Compound	Space group	Case	Method	Result	observed
CrMoC$_2$	P6$_3$/mmc	neutral antisite Mo on the Cr sublattice, 32 atoms/cell	PBEsol	density of states N(E) averaged over approximately E$_F$ ± 0.4 eV 0.370 states/eV per atom	-
wurtzite GaP	P6$_3$mc	(11$\bar{2}$0) surface plane, 11.5 Å thick film	PBEsol	electron affinity (EA) 4.0 eV	GaP (cubic, F-43m): electron affinity = 3.8 eV
Au$_5$Sb	R32	Si replacing Sb, site fraction 1/4	PET-MAD-S 1.6 (machine-learned potential)	substitution energy 0.1 eV	-
1T-TiTe$_2$	-	two-dimensional crystal, number of layers: 3	LDA	cleavage energy E$_{cl}$ 0.5 J m-2	-
TiSiC2	P63mc	N substituting for C (next to 1 Si and 3 Ti), 1 in 16	PBE	unit cell dimension a 3.229 Å; unit-cell parameter c 10.41 Å; average bond length at the dopant site (4 nearest neighbors) 1.941 Å; change in cell volume per atom -0.546 %	-
AlN	Fm-3m	-	CHGNet 0.3.0 (machine-learned potential)	volume per atom 8 A^3/atom	AlN (P63mc): volume = 10.43 Å³/atom (diffraction)
Al$_2$Cu$_3$	-	(001)-cut slab, parent-cubic {210} orientation, thickness of about 8 Å, with replacement of the outermost aluminum by tin	PBE	density of states N(E) averaged over approximately E$_F$ ± 0.2 eV 0.303 states/eV per atom	-
L10 PtNi	P4/mmm	(110) surface plane, 5.7 Å thick film	vdW-DF-C09	magnetization M 0.5 μ_B/atom	-
ordered Ta$_{0.5}$Nb$_{0.5}$C	R$\bar{3}$m	neutral Ta vacancy, 28-atom cell, μ$_i$ = μ$_i$(pure element)	SevenNet-l3i5 (machine-learned potential)	formation energy 4.1 eV	-
NbScS$_2$Se$_2$	C2/m	two-dimensional crystal, number of layers: 2	LDA	density of states N(E) averaged over approximately E$_F$ ± 0.2 eV 0.189 states/eV per atom	-
ordered Sc$_{0.5}$Ga$_{0.5}$N	P3m1	neutral Ga vacancy, 36-atom cell, μ$_i$ = μ$_i$(pure element)	PET-OMat-S (machine-learned potential)	formation energy 6.6 eV	-
B$_2$PN	Cm	-	PBE	volume per atom 9 A^3/atom	-